Calculated properties

SrSiO3 [P-1] by r2SCAN -> shear modulus 36 GPa, Young's modulus 93 GPa
double perovskite Ba2MnWO6 [Fm-3m] by r2SCAN+U -> energy of formation -2.8 eV per atom
intermetallic YNiIn [P-62m] by r2SCAN -> density 7.26 g/cm³, energy above competing phases 3 meV/atom, cohesive energy 4.27 eV/atom, states at Fermi level 0.89 per eV per atom
Ag3AuGa20S32 (silver gold gallium sulfide) [I-42m] by HSE06 -> energy of formation -0.7 eV per atom
Li3ScO3 (lithium scandium oxide) [R-3] by r2SCAN -> density 2.83 g/cm³, energy above competing phases 46 meV/atom, cohesive energy 5.13 eV/atom
2H-GaS by r2SCAN+rVV10 -> elongation of the equilibrium shape 1, flatness of the equilibrium shape 6.66, share of the equilibrium shape on its main form of face 71 %, mean surface energy of the equilibrium shape 0.31 J/m², formation energy of a 5 nm particle -0.683 eV per atom, sphericity of the equilibrium shape 0.55
Heusler Fe2TiSi by HSE06 -> calculated band gap 1.9 eV [lab value: Fe2TiSi (full Heusler L2_1, Fm-3m): band gap 0.4 eV (film, 300 K, optical absorption)]
InAs (indium arsenide) [P4/nmm], (001) facet by r2SCAN+rVV10 -> surface energy 0.3 J/m² [lab value: InAs (F-43m): surface energy 0.43 J/m² (single crystal, (110) face, indentation)]
Ni2Si3 [P63/mmc], (10-13) surface, no spin by r2SCAN -> surface energy 1.6 J/m²
Cu2HgGeSeS3 [Cm] by the study of doping limits (r2SCAN, against HSE06's band edges) -> n-type doping limit below the conduction-band bottom 0.14 eV, p-type doping limit above the valence-band top 0.17 eV
Ba2Pd5Ge4 [Cmce] by r2SCAN -> density 7.84 g/cm³, energy above competing phases -6 meV/atom, cohesive energy 4.35 eV/atom, states at Fermi level 0.37 per eV per atom
weberite-type La3TaO7 by the study of doping limits (r2SCAN, against HSE06's band edges) -> n-type doping limit below the conduction-band bottom 0.36 eV, p-type doping limit above the valence-band top 1.37 eV